Computed values

Formula & Space group & Method & Calculated bandgap energy [eV] & expt. \\
\hline
KFe2As2 & I4/mmm & AM05 & 0.00 & band gap 0 eV (a metal, no gap) \\